Simulation summary

With DFT (PBEsol), we obtain for Re3Co5 [Pmm2] an average volume per atom of 12.0 Å3/atom.
With DFT (PBEsol), we obtain for Ge5SiN8 [Pm, monoclinic] (uniaxial strain ε = -0.5% along [010]) an average volume per atom of 12.0 Å3/atom.
Calculations on Ni2InSb [P2_1, monoclinic] with r2SCAN meta-GGA (remark: doubtful) yield an average volume per atom of 16.7 Å3/atom.
In the lab, C (P63/mmc) shows a volume of 5.56 Å³/atom (diffraction). With r2SCAN meta-GGA, we obtain for lonsdaleite (carbon) [P6_3/mmc, hexagonal] an average volume per atom of 5.7 Å3/atom.
With rVV10, we obtain for CsLiZnF4 [P4/mmm, tetragonal] an average volume per atom of 16.4 Å3/atom.
In experiments on unstrained Ag (P63/mmc), the volume is 17.81 Å³/atom (diffraction). With PBE+D3(BJ), we obtain for hexagonal close-packed metallic silver (-1.5% biaxial strain parallel to (0001)) an average volume per atom of 16.7 Å3/atom.
Calculations on LiLaPbP2 [Pmmm, orthorhombic] with PET-OMAD-S (machine-learned potential) yield an average volume per atom of 21.5 Å3/atom.
In the lab, SrCl2 (Fm-3m) shows a volume of 28.30 Å³/atom (diffraction). Calculations on fluorite-type SrCl2 [Fm-3m] with DFT (PBE) yield an average volume per atom of 29.2 Å3/atom.
When unstrained Fe (Im-3m) is measured, the volume is 11.76 Å³/atom (298 K, diffraction). With MACE-MPA-0 (machine-learned potential), we obtain for Fe (elemental iron) [I4/mmm, tetragonal] (-1.5% biaxial strain parallel to (001)) an average volume per atom of 10.1 Å3/atom.
With GFN1-xTB (tight binding), we obtain for Co3PdSi4 [R3, rhombohedral] an average volume per atom of 12.3 Å3/atom.
With SevenNet-0 (machine-learned potential), we obtain for WMoN2 [P3m1, trigonal] (+1.5% biaxial strain parallel to (11-20)) an average volume per atom of 12.1 Å3/atom.
Calculations on In3GaSe2S2 [R3m, rhombohedral] (+0.8% biaxial strain parallel to (0001)) with r²SCAN+D3(BJ) yield an average volume per atom of 26.9 Å3/atom.
With DFT (PBEsol), we obtain for PbMgFeH6 [F-43m, cubic] (at p = 12 GPa) an average volume per atom of 7.9 Å3/atom.
Calculations on HgCdSTe [R3m, rhombohedral] (at p = 2 GPa) with DFT (PBE) yield an average volume per atom of 30.2 Å3/atom.
With PET-MAD-S 1.6 (machine-learned potential), we obtain for In8SeSTe6 [Cmm2] (at 4.5 GPa) an average volume per atom of 27.1 Å3/atom.
Measurements on MgCd3 (P63/mmc) find a volume of 21.22 Å³/atom (diffraction). With RPBE, we obtain for MgCd3 [P-6m2] an average volume per atom of 23.1 Å3/atom.
When Fe2O3 (R-3c) is measured, the volume is 10.06 Å³/atom (diffraction). With r2SCAN meta-GGA, we obtain for alpha-diiron trioxide (ferromagnetic configuration) an average volume per atom of 10.3 Å3/atom.
With SevenNet-l3i5 (machine-learned potential), we obtain for AuPd9In2 [Cmmm, orthorhombic] (at p = 6 GPa) an average volume per atom of 15.9 Å3/atom.
Calculations on AlSc2N3 [Immm, orthorhombic] with DFT (PBE) yield an average volume per atom of 10.6 Å3/atom.
With DFT (PBEsol), we obtain for Hg3Zn2SeTe4 [R3m, rhombohedral] an average volume per atom of 30.7 Å3/atom.
With DFT-LDA, we obtain for GeBi2Sb2Te7 [P-3m1, trigonal] an average volume per atom of 30.6 Å3/atom.
With PET-MAD-S 1.6+D3(BJ) (machine-learned potential), we obtain for ScAlN2 [Cm] (-0.5% biaxial strain in the (010) plane) an average volume per atom of 12.1 Å3/atom.
With PET-OMAD-S (machine-learned potential), we obtain for Ti2VC3 [Immm] (-0.5% biaxial strain in the (100) plane) an average volume per atom of 9.4 Å3/atom.
With r2SCAN meta-GGA, we obtain for NaNbWO6 [Imma] an average volume per atom of 15.4 Å3/atom.
With MACE-MPA-0+D3(BJ) (machine-learned potential), we obtain for ZrHfO4 [P-4m2] an average volume per atom of 11.3 Å3/atom.
With rev-vdW-DF2, we obtain for WMo3Te8 [Pmm2, orthorhombic] (+0.8% biaxial strain parallel to (010)) an average volume per atom of 25.7 Å3/atom.
With DFT (PBEsol), we obtain for Al3As2Sb [Imm2, orthorhombic] (+2% biaxial strain parallel to (001)) an average volume per atom of 25.4 Å3/atom.
With SevenNet-0 (machine-learned potential), we obtain for Li2NbBiO6 [R3, rhombohedral] (-1% biaxial strain parallel to (0001)) an average volume per atom of 12.2 Å3/atom.
Calculations on NbMo [Cmmm, orthorhombic] (+1.5% biaxial strain parallel to (100)) with SCAN yield an average volume per atom of 16.9 Å3/atom.
Experiment gives unstrained ZrO2 (P21/c) a volume of 11.70 Å³/atom (diffraction). Calculations on rutile-type zirconium(IV) oxide (+2.4% biaxial strain parallel to (001)) with PET-MAD-S 1.6 (machine-learned potential) yield an average volume per atom of 13.3 Å3/atom.
Calculations on InBN2 [P3m1, trigonal] with PET-MAD-S 1.6 (machine-learned potential) yield an average volume per atom of 10.6 Å3/atom.
With rVV10, we obtain for Ni11Ge2Te4 [P4mm] (at 4 GPa) an average volume per atom of 15.2 Å3/atom.